Calculated properties

We ran PBE on a (100)-oriented TiVO4 surface (I-4m2) (slab thickness = 3.8 Å) and found that its mean distance to the nearest neighbour is 1.819 Å, its distance between the film's outermost nuclei is 2.269 Å and its shortest distance between two atoms is 1.725 Å. We ran r2SCAN+D3(BJ) on HfPtS4 (C2/m) and found that its shear modulus (Hill average) is 19.53 GPa, its Young's modulus (Hill average) is 49.92 GPa and its Poisson's ratio (Hill average) is 0.278. When the (0001) surface of TaCo3 (R-3m) (16.4 Å film) is calculated with EAM (force field), the surface energy is 2.03 J/m². When a two-dimensional crystal of Bi2S3 (R-3m) (2L) is calculated with PBEsol, the electron affinity is 5.42 eV. When a Cl_O center (site 2 of 3) in Cs2Al2As2O7 (C2) (substitution level 1/14) is calculated with r2SCAN, the lattice constant a is 11.69 Å, the lattice constant b is 9.144 Å, the lattice constant c is 5.528 Å, the mean distance from the doped site to its 2 nearest neighbours is 2.315 Å and the change in volume per atom is 5.743 %. When Li2IrReO6 (R-3) is calculated with MACE-MPA-0 (machine-learned potential), the volume is 10.3 Å³ per atom. We ran PET-OMat-S+D3(BJ) (machine-learned potential) on LaAsI6 (R3) and found that its energy of formation is -1.16 eV per atom. When a sheet of In3Ga3Se4Te2 (Cm) (1 layer) is calculated with PBE+D3(BJ), the mean electron mass is 0.17 electron masses. We ran PBEsol on RbSnCl3 (P21/m) and found that its volume is 32.1 Å³ per atom. We ran PBE on a (001)-oriented rock-salt ZrC surface (slab thickness = 14.1 Å) and found that its surface energy is 1.58 J/m². Experimentally, ZrC (Fm-3m) has a mean surface energy of 0.9 J/m². When a (010)-oriented Pd4Co2Si3 surface (Amm2) (slab thickness = 15.5 Å) is calculated with PBEsol, the density of states within about 0.2 eV of the Fermi level is 0.642 states/eV per atom, the spin polarisation near the Fermi level is -31.25 % and the largest spin moment on one atom is 0.747 μB. We ran PBE on a Se_Sb center (site 1 of 2) in In3As2Sb (Pm) (substitution level 1/4) and found that its lattice constant a is 7.789 Å, its lattice constant b is 4.474 Å, its lattice constant c is 10.93 Å, its mean distance from the doped site to its 4 nearest neighbours is 2.814 Å and its change in volume per atom is -0.246 %. We ran PBEsol on a (010)-oriented TiMoP2 surface (Imm2) (slab thickness = 4.9 Å) (remark: doubtful: the average over energy may be far from the value at the Fermi level itself, and can even change the other way) and found that its density of states within about 0.2 eV of the Fermi level is 0.772 states/eV per atom. When a (110)-oriented LiBi surface (P4/mmm) (slab thickness = 9.4 Å) is calculated with r2SCAN (remark: doubtful), the density of states within about 0.2 eV of the Fermi level is 0.474 states/eV per atom. We ran GW (G₀W₀@PBE) on MgZnSnGeO6 (R3) and found that its calculated band gap is 4.24 eV. When SrCaW2O8 (I-4) is calculated with HSE06, the calculated widest gap near the Fermi level is 5.671 eV and the calculated gap between filled and empty levels is 5.671 eV. We ran PBEsol on Y2Tl5In (I4/mmm) and found that its density of states within about 0.4 eV of the Fermi level is 0.520 states/eV per atom. We ran HSE06@PBE on RbAgIn2Br8 (P-1) and found that its calculated band gap is 1.96 eV. When a two-dimensional crystal of MnP2SnSeS5 is calculated with r2SCAN, the hole mass (harmonic mean over directions) is 0.646 m_e and the largest spin moment on one atom is 4.296 μB. When In4TeSeS2 (Cm) is calculated with PBE+D3(BJ), the hole mass (harmonic mean over directions) is 0.193 m_e. We ran PBE0@PBE on the (110) surface of Pb2SSe (P4/mmm) (6.0 Å film) and found that its electron affinity is 2.43 eV. When a V_N[0] center (site 4 of 4) in WMo7N8 (Pmm2) (32-atom supercell, elemental reference states) is calculated with PBEsol, the defect formation energy is 1.73 eV. When a V_W[0] center (next to 1 Ge and 9 Si) in W2GeSi3 (Pm) (24-atom supercell, elemental reference states) is calculated with PBEsol, the defect formation energy is 3.04 eV. We ran HSE06@PBE on MgO2 (Pa-3) and found that its calculated widest gap near the Fermi level is 6.168 eV and its calculated gap between filled and empty levels is 6.168 eV. As measured, MgO2 (Pa-3) has an optical gap of 4.41 eV (nanostructure, UV-Vis absorption).